At the rev-vdW-DF2 level, W$_3$NbTe$_8$ in No. 25 shows a volume per atom of 25.7 Å^3/atom. At the r2SCAN meta-GGA level, B3 ZnO shows a volume per atom of 11.9 Å^3/atom. Experimentally, ZnO (P63mc) has a volume of 11.80 Å³/atom (diffraction). According to PET-MAD-S 1.6 (machine-learned potential), ordered PbSe$_{0.75}$Te$_{0.25}$ in No. 12 has a volume per atom of 31.0 Å^3/atom. According to DFT (PBE), Lu$_2$Y$_2$La$_2$O$_9$ in No. 156 has a volume per atom of 14.5 Å^3/atom. At the DFT (PBEsol) level, A15 Mo$_3$Si shows a volume per atom of 14.3 Å^3/atom. As measured, Mo3Si (Pm-3n) has a volume of 14.58 Å³/atom (diffraction). At the rigid-ion Morse (force field) level, high-temperature clinoenstatite (MgSiO3) in C2/c (+1% uniaxial strain along [001]) shows a volume per atom of 11.1 Å^3/atom. When unstrained MgSiO3 (Pbca) is measured, the volume is 10.42 Å³/atom (diffraction). At the PET-OMat-S (machine-learned potential) level, Mn3Co3In2 in P-4m2 shows a volume per atom of 14.3 Å^3/atom. At the PET-OMat-S (machine-learned potential) level, Ag$_2$Au$_3$Pd$_2$Si$_3$ in No. 10 shows a volume per atom of 17.2 Å^3/atom. According to DFT-LDA, Sc$_3$BSn in No. 221 (+2% [111] uniaxial strain) has a volume per atom of 19.1 Å^3/atom. Measurements on unstrained Sc3BSn (Pm-3m) find a volume of 19.10 Å³/atom (diffraction). According to rigid-ion Morse (force field), Zr3TiO8 in Amm2 (remark: doubtful) has a volume per atom of 10.8 Å^3/atom. According to CHGNet 0.3.0 (machine-learned potential), Pb$_7$S$_6$Se in No. 12 (+1% [001] uniaxial strain) has a volume per atom of 27.7 Å^3/atom. At the DFT (PBEsol) level, Ti$_2$HfSi$_3$ in No. 65 shows a volume per atom of 15.1 Å^3/atom. According to GFN1-xTB (tight binding), hcp Ag in No. 194 has a volume per atom of 18.9 Å^3/atom. Experiment gives it a volume of 17.81 Å³/atom (diffraction). At the DFT (PBEsol) level, Ru$_2$HfN$_3$ in No. 164 shows a volume per atom of 10.0 Å^3/atom. According to DFT (PBE), Nb2VFe9 in P63mc has a volume per atom of 12.5 Å^3/atom. At the DFT (PBE) level, In$_2$GeSiO$_7$ in No. 8 (-1.5% (100) biaxial strain) shows a volume per atom of 12.7 Å^3/atom.